monoclinic barium tin sulfide BaSn2S3 [C2/c, No. 15] was studied in PBEsol, where its volume per atom equals 30.5 Å³/atom. When BaSn2S3 (P21/m) is measured, the volume is 26.70 Å³/atom (diffraction). Within PET-OMat-S (machine-learned potential), monoclinic magnesium hafnium zirconium nitride Mg2HfZrN4 [P2/m, No. 10] ((010) biaxial strain, ε = +1.2%) is found to have a volume per atom of 11.7 Å³/atom. tetragonal tantalum niobium carbide Ta5NbC4 [P4/m, No. 83] (pressurized to 6 GPa) was studied in PBEsol, where its volume per atom equals 11.6 Å³/atom. Within r2SCAN, L12 PtFe3 [Pm-3m, No. 221] is found to have a volume per atom of 13.1 Å³/atom. When it is measured, the volume is 12.97 Å³/atom (diffraction).